r²SCAN+SOC run on intermetallic Cu2Pt [Cmcm, orthorhombic] finished: computed bandgap energy = 0.00 eV
HSE03 run on xenotime-type lutetium(III) phosphate finished: computed bandgap energy = 7.74 eV [expt.: band gap = 8.27 eV (approximate)]
OFR2 run on LuPt2Si2 (lutetium platinum silicide) [I4/mmm, tetragonal], in the LuCr2Si2 lattice finished: computed bandgap energy = 0.00 eV
PBEsol run on MoSiC2 [P3m1, trigonal] finished: computed bandgap energy = 0.00 eV
PBEsol run on SrCoS2O8 [C2/m, monoclinic] finished: computed bandgap energy = 0.33 eV
DSH run on ScPO4 [P21/c] finished: computed bandgap energy = 6.32 eV [expt.: ScPO4 (I41/amd): optical gap = 7.5 eV (powder, exciton peak in VUV luminescence excitation spectrum)]
evGW@r²SCAN run on frankdicksonite (barium difluoride), +1.6% biaxial (110) strain at constant perpendicular cell length finished: computed bandgap energy = 10.87 eV [expt.: unstrained BaF2 (Fm-3m): band gap = 10.5 eV]
r²SCAN run on ZrSSe [Pnma, orthorhombic] finished: computed bandgap energy = 1.10 eV [expt.: ZrSSe (alloy, P-3m1): band gap = 1.32 eV (optical absorption)]
HISS run on tungsten(III) fluoride (WF3) [C2/m, monoclinic] finished: computed bandgap energy = 1.28 eV
mBEEF run on Cs2PbCl2Br2 [I4/mmm, tetragonal] finished: computed bandgap energy = 3.08 eV
DD-RSH-CAM run on CsGaF4 (cesium gallium fluoride) [P4/mmm, tetragonal] finished: computed bandgap energy = 11.75 eV
DD-RSH-CAM run on magnesium metagermanate (MgGeO3) [P21/m, monoclinic] finished: computed bandgap energy = 7.64 eV [expt.: MgGeO3 (Pbca): optical gap = 5.68 eV (polycrystal, 295 K, diffuse reflectance)]
PBEsol0+SOC run on PbSn2ZnSe4 (lead tin zinc selenide) [Cm, monoclinic] finished: computed bandgap energy = 1.58 eV
DD-r²SCANH run on K2Na2GeO4 [C2/m, monoclinic], in the K2Na2SnO4 lattice finished: computed bandgap energy = 3.39 eV
PBEsol run on LuScIn4S8 (lutetium scandium indium sulfide) [C2/m, monoclinic], ε_biax = -2% in the (010) plane finished: computed bandgap energy = 0.00 eV
DSH run on BeZnTe2 [P-4m2], +0.75% uniaxial strain along [001] finished: computed bandgap energy = 2.78 eV
BLYP run on RbKMgGeO4 [I-4] finished: computed bandgap energy = 3.68 eV
MS-B86bl run on intermetallic AuInSn [P42/mmc, tetragonal] finished: computed bandgap energy = 0.00 eV
HSE06 run on La2NiZnSi2 [Pmm2], on the lattice of Y2NiZnSi2 finished: computed bandgap energy = 0.00 eV
N12-SX run on Zr2PtNiGe2 (zirconium platinum nickel germanide) [P-4m2, tetragonal], in the Ti2PtNiGe2 lattice finished: computed bandgap energy = 0.68 eV
r²SCAN+rVV10 run on PtMn [P4/mmm], +0.8% uniaxial strain along [001] finished: computed bandgap energy = 0.00 eV [expt.: unstrained PtMn (P4/mmm): band gap = 0 eV (metallic, no gap)]
GW (G₀W₀@PBE) run on InAu2AsTe4 [P1, triclinic] finished: computed bandgap energy = 0.57 eV
SG4 run on Cu2CdPbS2Se2 [C2, monoclinic], +3.6% [010]/[100] shear strain finished: computed bandgap energy = 0.00 eV
LDA (VWN) run on Au5Cu [P4/mmm] finished: computed bandgap energy = 0.00 eV